LDA gives Li2Sn3PbCl10 (P1) (remark: doubtful: it includes the strain energy of another functional's geometry) an energy of formation of -1.42 eV per atom.

HSE predicts that the (001) surface of Cr2TeO6 (P42/mnm) (18.3 Å film) (remark: doubtful: the cell's symmetry or starting geometry may have kept it from a lower structure) has a shortest distance between two atoms of 1.578 Å.

LDA predicts that AlFe2GaIr2Mn2 (No. 115) has a calculated band gap of 0.00 eV.

r²SCAN predicts that palladium bismuth phosphide (Pd8BiP3) (No. 8) (remark: doubtful: the cell and its end members may not have kept one structure) has an energy of mixing from Pd2P and Pd2Bi in the Cmc21 structure of -25.04 meV/atom.

GGA-PBEsol predicts that the intermetallic RuCuAl3 (1 1 0) surface (No. 107) (4.4 Å thick) has a surface energy of 1.52 J/m².

r²SCAN gives As2BaGe2 (No. 105) a lattice constant a of 7.860 Å and a lattice constant c of 8.707 Å. When As2BaGe2 (P42mc) is measured, a = 7.786, c = 8.664 Å (diffraction).

WC predicts that a (110) surface slab of BrMgSbSe2 (roughly 11 angstroms thick, using the ordered phase's crystallographic axes) has a calculated smallest direct gap of 1.679 eV.

GGA-PBEsol gives a (311) film of IrSn2 (about 8 Å thick, with Ge for the outermost Sn) a work function of 4.67 eV.